compound & space group & system & theory & remark & static dielectric constant & measured \\
\hline
NaBaSeF & P4/nmm, No. 129 & - & r²SCAN+D3(BJ)-ATM & - & 10.0 & - \\
delafossite AgAlO₂ & R3̄m, No. 166 & +2.4% biaxial strain in the (10-10) plane & GGA-PBEsol & - & 11.1 & - \\
BaHBrCl & Pm, No. 6 & +1% biaxial strain in the (001) plane, other dimensions held & r²SCAN+D4 & - & 8.3 & - \\
Ra₄As₃PH₄ & R3m, No. 160 & - & r²SCAN & doubtful & 13.7 & - \\
Sr2PbGeO4 & Pmm2 & - & r²SCAN & - & 8.2 & - \\
Zn₃SSeTe & Cm, No. 8 & +2.25% shear strain between [001] and [010] & GGA-PBEsol & doubtful & 10.6 & - \\
rock salt SrO & - & - & DFT-LDA & - & 18.2 & static permittivity 13.3 (273 K, dielectric measurement at 2 MHz) \\
MgSb₂ (magnesium antimonide) & I4₁22, No. 98 & - & GGA-PBEsol & doubtful & 23.7 & - \\
Cu₂InGaO₄ (copper indium gallium oxide) & C2/m, No. 12 & - & GGA-PBEsol & doubtful & 9.7 & - \\
Fr₂NaGaF₆ (francium sodium gallium fluoride) & Fm3̄m, No. 225 & - & GGA-PBEsol & - & 8.5 & - \\
CaHfGeO₅ & C2/c, No. 15 & +3% biaxial strain in the (001) plane & r²SCAN & - & 17.6 & - \\
K₂HfTeO₆ & Fm3̄m, No. 225 & +1.2% uniaxial strain along [001] & GGA-PBEsol & - & 18.4 & - \\
BaO4IBr & Aea2 & - & GGA-PBEsol & - & 8.0 & - \\
RbHCl₂ & I4/mcm, No. 140 & - & r²SCAN & - & 7.7 & - \\
CsRbCa₂Sb₂ (cesium rubidium calcium antimonide) & P4mm, No. 99 & - & r²SCAN & - & 10.5 & - \\
ScGaAl₂O₆ (scandium gallium aluminum oxide) & R3m, No. 160 & - & GGA-PBEsol & - & 16.9 & - \\
Ag₂CdSiS₂Se₂ & Fmm2, No. 42 & - & GGA-PBEsol & doubtful & 11.3 & - \\
Au3NbTe4 & P-43m & -2% biaxial strain in the (110) plane & GGA-PBEsol & doubtful & 12.9 & - \\
ZnIn₂SnO₆ (zinc indium tin oxide) & R3, No. 146 & +2.4% uniaxial strain along [0001], other dimensions held & r²SCAN & - & 14.7 & - \\
In₂SiGeO₆ & P31m, No. 157 & - & r²SCAN+D3(BJ)-ATM & - & 8.0 & - \\
CaInAsO & P6₃mc, No. 186 & - & r²SCAN & doubtful & 14.9 & - \\
CdSiN2 & I-42d & - & DFT-LDA & - & 10.9 & - \\
orthorhombic YAlO₃ & - & +2.4% uniaxial strain along [100] & r²SCAN & - & 16.7 & unstrained YAlO3 (orthorhombic, Pnma): static permittivity 16 (at 1 MHz) \\
KScPo₂ & P6₃/mmc, No. 194 & - & r²SCAN & - & 16.3 & - \\
Y₂Au₂S₃O & Pm, No. 6 & - & GGA-PBEsol & - & 14.1 & - \\
Li₉NTe₃ & Pm3̄m, No. 221 & - & GGA-PBEsol & - & 11.3 & - \\
ordered GaP₀.₈Sb₀.₂ & I4̄m2, No. 119 & - & GGA-PBEsol & doubtful & 14.3 & - \\
YLuF2Cl4 & C2 & - & GGA-PBEsol & - & 10.8 & - \\
cubic diamond (C) & - & +1.12% shear strain between [001] and [110] & r²SCAN+D3(BJ)-ATM & - & 5.8 & unstrained C (diamond, Fd-3m): static permittivity 5.5 \\
Na2LiSb & F-43m & - & GGA-PBEsol & doubtful & 20.1 & - \\
CuAg₂C₃N₃SeS₂ & Cm, No. 8 & - & GGA-PBEsol & - & 5.9 & - \\
La₂TeSeHF & Imm2, No. 44 & - & GGA-PBEsol & doubtful & 15.4 & - \\